We ran DFT-LDA on FrCdICl2 (space group P4/mmm) (remark: doubtful: it includes the strain energy of another functional's geometry) and found that its excess enthalpy over a mechanical mixture of Pm-3m FrCdCl3 and Pm-3m FrCdI3 is 41.00 meV per atom.
We ran DFT-LDA on AgIn3As2S2 (space group P-4m2) (at 1.5 gigapascals) and found that its volume is 25 Å3/atom.
When Sc5YN6 (space group P2/m) is calculated with DFT (PBEsol), the volume is 12 Å3/atom.
When NbBSe (space group R-3m) (+0.75% uniaxial strain along [1-100]) is calculated with HSE06+D3(BJ), the volume is 14 Å3/atom.
We ran hybrid DFT (HSE06) on Zr4Zn3AgIn4 (space group Imm2) and found that its volume is 20 Å3/atom.
We ran PBEsol+DMFT on Rh2In3 (space group P-3m1) and found that its maximum long-time d-shell magnetic moment in the paramagnetic phase is 0.062 μB, its maximum equal-time d-shell moment is 1.133 μB and its quasiparticle mass renormalisation is 1.084.
We ran DFT (PBEsol) on hcp titanium (+3% [11-20]/[1-100] shear strain) and found that its softest optical mode frequency at q = 0 (negative if unstable) is 125.0 cm⁻¹.
We ran DFT (PBEsol) on In2BiSbSe4 (space group P2/m) (under biaxial strain of +0.8% in the (001) plane) and found that its computed bandgap energy is 0.0 eV.
We ran DFT (r2SCAN) on LuCuSi (space group P63/mmc) (remark: without LO-TO splitting) and found that its highest Γ-point phonon frequency is 352 cm⁻¹.
When Ga5P4Bi (space group R3m) is calculated with DFT (r2SCAN), the electronic DOS in a window of about ±0.2 eV centered on the Fermi energy is 0.094 states/eV per atom.
When CdAl2S4 (tetragonal, I-4) is measured, the band gap is 4.2 eV (approximate). When cadmium thioaluminate (space group R-3m) is calculated with vdW-DF3-opt2, the computed bandgap energy is 1.4 eV.
We ran hybrid DFT (HSE06) on Al7P2AsSb4 (space group R3m) (on the lattice of Ga7P2AsSb4) and found that its computed bandgap energy is 1.1 eV.
When YSH (space group P-6m2) is calculated with DD-r2SCANH, the computed bandgap energy is 2.9 eV.
When Au2CuSn (space group R3m) (under biaxial strain of -1.5% in the (10-10) plane) is calculated with SG4 (remark: doubtful), the strain energy is 1.162 meV per atom.
When Ta2Nb2Pt (space group Cm) is calculated with DFT-LDA (remark: doubtful: it includes the strain energy of another functional's geometry), the excess enthalpy over a mechanical mixture of I4/m Ta4Pt and I4/m Nb4Pt is -2.091 meV per atom.
When SiSn (space group Cm) (at 1.5 GPa) is calculated with DFT (r2SCAN), the electronic DOS in a window of about ±0.2 eV centered on the Fermi energy is 0.032 states/eV per atom.
When Ta6CN5 (space group R32) is calculated with r2SCAN+rVV10, the E_f is -1.3 eV per atom.
We ran DFT (PBEsol) on Ag2CuSnS4 (space group I-4) and found that its C33 is 82.67 GPa, its C44 is 24.09 GPa, its Poisson's ratio νH in the Hill approximation is 0.391, its aggregate compressional wave velocity VP is 4.301 km s⁻¹, its S-wave velocity of the polycrystalline material is 1.820 km s⁻¹ and its θD^el is 220.5 K.
When SrMg2La (space group P4/mmm) is calculated with vdW-DF3-opt2, the electronic DOS in a window of about ±0.2 eV centered on the Fermi energy is 0.954 states/eV per atom, the isotropic shear modulus μ (Hill approximation) is 17.37 GPa, the isotropic Young's modulus in the Voigt–Reuss–Hill (VRH) scheme is 42.99 GPa, the C11 is 38.55 GPa, the C12 is 25.54 GPa and the C13 is 18.61 GPa.
Measurements on unstrained PbSe (Fm-3m) find a volume of 28.45 Å³/atom (120 K, diffraction). When B1 lead selenide (under biaxial strain of -2.4% in the (110) plane) is calculated with hybrid DFT (HSE06), the volume is 28 Å3/atom.
When TaPd6Sn (space group P4/mmm) is calculated with MACE-MPA-0 (machine-learned potential), the C44 is 76.25 GPa, the Poisson's ratio νH in the Hill approximation is 0.318, the aggregate compressional wave velocity VP is 4.629 km s⁻¹, the S-wave velocity of the polycrystalline material is 2.391 km s⁻¹ and the θD^el is 315.7 K.
When famatinite InGa3As4 (at 1.5 gigapascals) is calculated with DFT (r2SCAN) (remark: without LO-TO splitting), the highest Γ-point phonon frequency is 274 cm⁻¹.
In the lab, unstrained ZnSnP2 (I-42d) shows a band gap of 1.66 eV (298 K, direct). When chalcopyrite zinc tin phosphide (space group I-42d) (uniaxial strain ∥ [001]: +1.6%, transverse dimensions constant) is calculated with MVS, the computed bandgap energy is 1.9 eV.
We ran SevenNet-0 (machine-learned potential) on Na2Cu2ZrSe4 (space group C2/m) (remark: without LO-TO splitting) and found that its highest Γ-point phonon frequency is 188 cm⁻¹.
When La2C (space group P4/mmm) is calculated with hybrid DFT (HSE06), the computed bandgap energy is 0.0 eV.
When Cs3Ag2Cl2Br3 (space group I4/mmm) is calculated with optB88-vdW, the E_f is -1.5 eV per atom.
We ran DFT (PBEsol) on TiMoCu (space group P4/nmm) and found that its volume is 14 Å3/atom.
When Ba2N2Br (space group C2/c) (under uniaxial strain of -2.4% in the [100] direction) is calculated with DFT (r2SCAN) (remark: without LO-TO splitting), the highest Γ-point phonon frequency is 1291 cm⁻¹.
We ran DFT-LDA on Al3AsSb2 (space group P3m1) and found that its bulk modulus is 61 GPa.
We ran hybrid DFT (HSE06) on Ca3Ag2Ga (space group P4/mmm) and found that its computed bandgap energy is 0.0 eV.
We ran hybrid DFT (HSE06) on CsAuMgTe2 (space group Cmme) (under biaxial strain of +1.5% in the (010) plane) and found that its computed minimum vertical band gap is 3.275 eV, its strain energy is 1.292 meV per atom and its mean in-plane stress σ∥ (positive = tensile) is 0.361 GPa.
When MgNi (space group P4/mmm) is calculated with DFT (r2SCAN), the volume is 14 Å3/atom.